Within PBEsol, Co5 Ni1 Pd4 in P3m1, no. 156 is found to have a largest atomic spin magnetic moment of 1.912 μB.
Co1 Ni2 Si2 in I4/mmm, no. 139 (keeping the WNi$_2$Si$_2$ lattice) was studied in HSE06, where its largest atomic spin magnetic moment equals 1.872 μB.
Within PBE0, Cd1 Mn1 Se2 in Cm, no. 8 (ε$_{biax}$ = -1.6% in the (001) plane) is found to have a largest atomic spin magnetic moment of 4.457 μB.
Within HSE06, La4 Ni3 O10 Pd1 in P-1, no. 2 is found to have a largest atomic spin magnetic moment of 1.711 μB.
HMnOI in Pmc21 (-1% biaxial strain in the (010) plane) was studied in HSE06, where its largest atomic spin magnetic moment equals 4.578 μB.
MnHg3Se4 in P-43m (+1% biaxial strain in the (111) plane) was studied in HSEsol, where its largest atomic spin magnetic moment equals 4.438 μB.
Mn5 Te4 in I4/m, no. 87 (ferromagnetic configuration) was studied in HSE06, where its largest atomic spin magnetic moment equals 4.408 μB.
Mn2 S8 Ti1 V1 in P1, no. 1 was studied in r2SCAN+rVV10, where its largest atomic spin magnetic moment equals 3.136 μB and its energy difference ΔE with respect to the P-1 arrangement having 67% dissimilar-atom pairs equals -7.476 meV per atom.
Sr2CuNiO3Se in P4/nmm was studied in HSE06, where its largest atomic spin magnetic moment equals 1.258 μB.
Within rMS-RPBEl, Br5 Mn1 Mo1 in C2/c, no. 15 is found to have a largest atomic spin magnetic moment of 4.416 μB.
Within r2SCAN-L, Br3 Np1 in P6$_3$/m, no. 176 is found to have a largest atomic spin magnetic moment of 3.960 μB.
Al1 Fe1 Se4 Sr1 in P4/nbm, no. 125 was studied in PBEsol, where its largest atomic spin magnetic moment equals 3.436 μB.
Cu2 Ge1 Mn1 S4 in I-42m, no. 121 was studied in HSE06, where its largest atomic spin magnetic moment equals 4.444 μB. Measurements on Cu2 Ge1 Mn1 S4 (Pmn21) find an ordered moment of 4.3 μB (for Mn, neutron diffraction).
CrTe2 in Pnnm (+1% biaxial strain in the (001) plane, other dimensions held) was studied in HSE06 (remark: not the ground state), where its largest atomic spin magnetic moment equals 3.112 μB.
GdNbO4 in I41/a (+2.4% biaxial strain in the (001) plane) was studied in HSE06, where its largest atomic spin magnetic moment equals 6.845 μB.
Within PBEsol, Ba1 Ir1 K2 O4 in I-4m2, no. 119 (ε$_{biax}$ = -2% in the (001) plane) is found to have a largest atomic spin magnetic moment of 1.092 μB and a mean in-plane stress σ$_∥$ (positive = tensile) of -4.256 GPa.
Na1 Nd1 Se2 in R-3m, no. 166 was studied in PBEsol, where its largest atomic spin magnetic moment equals 3.066 μB.
Within PBEsol+SOC, Cl6 K1 Ni1 Y1 in P312, no. 149 is found to have a largest atomic spin magnetic moment of 1.437 μB and a maximum on-site orbital magnetic moment (absolute value) of 0.133 μB.
Within r2SCAN, Bi1 Lu1 O1 V1 in Pmma, no. 51 is found to have a largest atomic spin magnetic moment of 2.177 μB.
Ba3 Nb2 Ni1 O9 in P-3m1, no. 164 (-2.25% axial strain in the [11-20] direction) was studied in r2SCAN, where its largest atomic spin magnetic moment equals 1.683 μB, its E$_{strain}$ equals 5.199 meV per atom and its applied uniaxial stress (σ > 0 for tension) equals -5.313 GPa. Experiment gives unstrained Ba3 Nb2 Ni1 O9 (P-3m1) an ordered moment of 1.81 μB (for Ni, 2 K, neutron powder diffraction).
Fe2Cr3O12 in P21/c (on the lattice of Fe2Se3O12) was studied in r2SCAN, where its largest atomic spin magnetic moment equals 3.956 μB.
MnSn2TaO8 in Immm was studied in HSEsol, where its largest atomic spin magnetic moment equals 3.517 μB.
Within PBE+U, Ba1 La2 Mn2 O7 in Cmcm, no. 63 is found to have a largest atomic spin magnetic moment of 3.990 μB.
Within WC, Te1 V1 in Cmcm, no. 63 (-1.2% axial strain in the [100] direction) is found to have a largest atomic spin magnetic moment of 1.877 μB.
Within HISS, F6 In1 Ru1 in R-3m, no. 166 (remark: not the ground state) is found to have a largest atomic spin magnetic moment of 1.959 μB.
Within r2SCAN, CsRb2IrO4 in I-4m2 is found to have a largest atomic spin magnetic moment of 0.978 μB.
Ba1 Fe1 O8 S2 in P-3m1, no. 164 (+1.5% axial strain in the [0001] direction) was studied in vdW-DF, where its largest atomic spin magnetic moment equals 3.621 μB.
Within TASK, Cd1 Mn1 Nb1 O6 Zn1 in P1, no. 1 (ferromagnetic configuration) is found to have a largest atomic spin magnetic moment of 3.843 μB.
Within HSE06, K2 Ni1 O4 Pb1 in P2/m, no. 10 (AFM, alternating (001) planes) is found to have a largest atomic spin magnetic moment of 1.750 μB.
PtCo3Ga4 in R3 (spins alternating (0001) planes) was studied in r2SCAN, where its largest atomic spin magnetic moment equals 1.254 μB and its relative energy (reference: run with ferromagnetic initial moments) equals 34.40 meV per Co atom.
SrCu3Sn4O12 in Im-3 was studied in vdW-DF2, where its largest atomic spin magnetic moment equals 0.573 μB.
Within HISS, alpha-oxygen (O) is found to have a largest atomic spin magnetic moment of 0.661 μB.